Calculated properties

PBE0 run on normal spinel MgAl2O4 finished: volume = 9.4 Å³/atom; vs expt.: volume 9.42 Å³/atom (diffraction)
PBEsol run on chalcopyrite BeSnAs2, temperature: 300 finished: lattice thermal conductivity along c at 300 K by the Boltzmann equation in PBEsol = 20.58 W/(m K)
r2SCAN run on Na2VO3 (space group C2/c) finished: calculated band gap = 0.92 eV
HSE06 run on NaGd2Te3 (space group Immm) finished: free path beyond which half of the heat is carried at 300 K by the Boltzmann equation in HSE06 = 65.4 nm, share of the heat-carrying phonons' scattering that is by four-phonon collisions at 300 K by the Boltzmann equation in HSE06 = 16.0 %
r2SCAN+rVV10, from the Fermi surface run on Nb2PdSe6 (space group C2/m) finished: mean plasma frequency = 1.83 eV
Boltzmann equation in r2SCAN+rVV10 run on HfSe2 (space group P-3m1) finished: share of the lattice thermal conductivity that is tunnelling between modes at 300 K by the Boltzmann equation in r2SCAN = 0.85 %, ratio of the best direction's lattice thermal conductivity to the worst's at 300 K by the Boltzmann equation in r2SCAN = 5.25, lattice thermal conductivity in its worst direction at 300 K by the Boltzmann equation in r2SCAN = 2.16 W/(m K), mean width of the phonons, as a share of their frequency, at 300 K by the Boltzmann equation in r2SCAN = 2.76 %, mean lattice thermal conductivity at 300 K by the Boltzmann equation in r2SCAN = 8.29 W/(m K)
r2SCAN run on ordered Cd0.5Zn0.5Te (space group I-42d), (1 0 2) surface finished: surface energy = 0.29 J/m2
r2SCAN run on MnPdO4 (space group P21/c) finished: density = 6.36 g/cm³, energy above competing phases = 22 meV/atom, cohesive energy = 4.32 eV/atom